Simulation summary

Nb$_4$N$_5$ (#87), +1.6% biaxial strain in the (001) plane
functional: r2SCAN
cell volume per atom: 12 Å³/atom
experiment: unstrained Nb4N5 (I4/m): volume = 11.28 Å³/atom (diffraction)

TaIn2 (P4/mmm)
functional: PBEsol
cell volume per atom: 21 Å³/atom

monoclinic AgNSr6 (C2/m, no. 12)
functional: PET-MAD-S 1.6 (machine-learned potential)
cell volume per atom: 40 Å³/atom

Ag$_2$HgSiS$_4$ (#31)
functional: MACE-MPA-0 (machine-learned potential)
cell volume per atom: 23 Å³/atom

In$_3$SbTe$_2$ (IST) (#164)
functional: rMS-RPBEl
cell volume per atom: 29 Å³/atom

Na$_2$ScAsS$_4$ (#10)
functional: PBEsol
cell volume per atom: 20 Å³/atom

LiNaMoO$_4$ (#82)
functional: r2SCAN
cell volume per atom: 16 Å³/atom

CaMg2S3 (Immm)
functional: SCAN+rVV10
cell volume per atom: 19 Å³/atom

Ti$_2$Rh$_2$Co$_3$Ni (#69), +1.2% uniaxial strain along [001]
functional: PET-MAD-S 1.6 (machine-learned potential)
cell volume per atom: 12 Å³/atom

AlBP$_2$ (#156)
functional: PBEsol
cell volume per atom: 16 Å³/atom

Mg6Se5O (P31m)
functional: PBEsol
cell volume per atom: 23 Å³/atom

Co$_2$NiGe$_2$ (#160)
functional: PBEsol
cell volume per atom: 12 Å³/atom

ordered HgS$_{0.5}$Se$_{0.5}$ (#115)
functional: LDA
cell volume per atom: 26 Å³/atom

In$_2$S$_2$Se (#44)
functional: PET-OMAD-S (machine-learned potential)
cell volume per atom: 27 Å³/atom

Ba$_2$CoAgC (#123), at 3 GPa
functional: HSE12s+SOC
remark: doubtful: the cells may be in different spin or electronic states, so their differences needn't come from the stated change
cell volume per atom: 24 Å³/atom

GaAl5P5As (Cm), +2% biaxial strain in the (001) plane
functional: r2SCAN+D3(BJ)
cell volume per atom: 21 Å³/atom

Ca4AsSeSCl (I-4m2), -1% uniaxial strain along [100]
functional: PBEsol
cell volume per atom: 24 Å³/atom

CaSiTeO6 (P-6c2), +4.5% uniaxial strain along [0001]
functional: PBEsol
cell volume per atom: 12 Å³/atom

CuHg$_2$InSe$_4$ (#121)
functional: HSE06
cell volume per atom: 27 Å³/atom

SrCaAu$_2$Ga$_2$ (#164), -0.75% uniaxial strain along [1-100]
functional: SevenNet-0 (machine-learned potential)
cell volume per atom: 24 Å³/atom

Ti$_3$MoGe$_2$ (#123)
functional: r2SCAN
cell volume per atom: 16 Å³/atom

SrSnV$_2$O$_8$ (#164)
functional: PBEsol
cell volume per atom: 15 Å³/atom

RbKPdBrCl$_3$ (#6)
functional: r2SCAN
cell volume per atom: 32 Å³/atom

B6P2AsSb3 (P3m1), -1.6% biaxial strain in the (10-10) plane
functional: r2SCAN
cell volume per atom: 15 Å³/atom